Calculated properties

Mg3CAs (Pm-3m) was studied in r²SCAN, where its volume equals 16.2 Å³/atom. In the lab, LiBeP (P4/nmm) shows a volume of 13.15 Å³/atom (diffraction). Within GGA-PBEsol, LiBeP (P6_3mc) is found to have a volume of 11.8 Å³/atom. Within r²SCAN, Ag3Sn2Sb (P63/mmc) is found to have a volume of 23.4 Å³/atom. In experiments on KPt2S3 (R-3m), the volume is 22.63 Å³/atom (diffraction). Within r²SCAN, KPt2S3 (R-3m) is found to have a volume of 23.2 Å³/atom. Lu2ZrO4I2 (I4/mmm) was studied in rev-vdW-DF2, where its volume equals 18.4 Å³/atom. Lu3Ni4Ir2B3 (C2) was studied in r²SCAN, where its volume equals 13.6 Å³/atom. Na4AuTl (Fmmm) was studied in r²SCAN, where its volume equals 26.3 Å³/atom. Within r²SCAN, CaRhSb (Pnma) is found to have a volume of 21.7 Å³/atom. Within rev-vdW-DF2, ScAlSe3 (R3m) is found to have a volume of 24.3 Å³/atom. Within r²SCAN+rVV10, RbBrClF (P2_1/m) is found to have a volume of 25.1 Å³/atom. rock-salt SnP (Fm-3m) was studied in r²SCAN, where its volume equals 21.4 Å³/atom. Li2MgSnSe4 (Pmn2_1) was studied in r²SCAN+rVV10, where its volume equals 25.4 Å³/atom. Experimentally, KSb(BO3)2 (Cc) has a volume of 12.15 Å³/atom (293 K, diffraction). KSb(BO3)2 (R-3) was studied in r²SCAN, where its volume equals 12.6 Å³/atom. Ba6PbBi2 (I4/mmm) was studied in r²SCAN, where its volume equals 47.6 Å³/atom. CdSb2Te4 (R-3m) was studied in r²SCAN+rVV10, where its volume equals 31.4 Å³/atom. Within r²SCAN+rVV10, K2UGeO6 (P4_2/m) is found to have a volume of 16.0 Å³/atom.